GAM predicts that a neutral tin-on-selenium antisite defect (next to 2 Ge and 1 Sn) in a sheet of Ge6SnSe8 (30-atom supercell) has a calculated largest Eg near the Fermi energy of 0.431 eV and a calculated HOMO-LUMO gap of 0.431 eV.

B3LYP predicts that arsenic substituting for antimony (site 3 of 3) in Ga2In3Sb5 in F222 (1 out of 15) has a calculated largest Eg near the Fermi energy of 0.350 eV and a calculated HOMO-LUMO gap of 0.350 eV.

HSE gives manganese substituting for rhodium in RhInF6 in R-3 (1 out of 4) (remark: doubtful) a calculated largest Eg near the Fermi energy of 2.726 eV and a net spin magnetisation per cell of 4 Bohr magnetons.

Measurements on undoped InGaZnO4 (R-3m) find a band gap of 3.5 eV (single crystal). WC predicts that Fe substituting for Ga in InGaZnO4 in R3m (1 in 7) (remark: doubtful) has a calculated largest Eg near the Fermi energy of 0.762 eV.

GW (G₀W₀@r²SCAN) gives bromine substituting for selenium in SnCd2Se4 in I-42m (1 out of 20) a calculated largest Eg near the Fermi energy of 0.924 eV and a calculated HOMO-LUMO gap of 0.738 eV.

rVV10 gives tellurium substituting for selenium (site 2 of 7) in Zr2Hf2SSe7 in P3m1 (1 out of 28) a calculated largest Eg near the Fermi energy of 0.350 eV and a calculated HOMO-LUMO gap of 0.350 eV.

HSE gives Ca2BaBr6 in P-31m a calculated largest Eg near the Fermi energy of 5.900 eV and a calculated HOMO-LUMO gap of 5.900 eV.

HISS predicts that AlTlLi2Se4 in I-4 has a calculated largest Eg near the Fermi energy of 2.749 eV and a calculated HOMO-LUMO gap of 2.749 eV.

HSE gives Cd4HgSeTe4 in I-4 a calculated largest Eg near the Fermi energy of 1.145 eV and a calculated HOMO-LUMO gap of 1.145 eV.

HSE predicts that a neutral tellurium vacancy defect (site 1 of 2) in ZnBeTe2 in Pmc21 (32-atom supercell) has a calculated largest Eg near the Fermi energy of 2.301 eV and a calculated HOMO-LUMO gap of 2.301 eV.

DD-RSH-CAM gives Fe substituting for Mn in Mg3MnO4 in Cmmm (1 in 8) a calculated largest Eg near the Fermi energy of 5.326 eV, a calculated HOMO-LUMO gap of 5.326 eV, a net spin magnetisation per cell of 1 Bohr magnetons and a maximum local spin moment of 4.510 Bohr magnetons.

Measurements on LiTaO3 (R3c) find a band gap of 4.5 eV (UV absorption edge). DD-RSH-CAM gives ferroelectric lithium tantalate a calculated largest Eg near the Fermi energy of 6.466 eV and a calculated HOMO-LUMO gap of 6.466 eV.

HSE gives Cd8S3Se5 in P3m1 a calculated largest Eg near the Fermi energy of 1.641 eV and a calculated HOMO-LUMO gap of 1.641 eV.

DD-r²SCANH predicts that SrGe2O5 in C2/c has a calculated largest Eg near the Fermi energy of 5.797 eV and a calculated HOMO-LUMO gap of 5.797 eV.

GGA-PBEsol gives Se substituting for Te in Cd3ZnS3Te in R3m (1 in 4) a calculated largest Eg near the Fermi energy of 0.785 eV and a calculated HOMO-LUMO gap of 0.785 eV.

HSE gives Li2BiSbTe4 in P2/m a calculated largest Eg near the Fermi energy of 1.300 eV and a calculated HOMO-LUMO gap of 1.300 eV.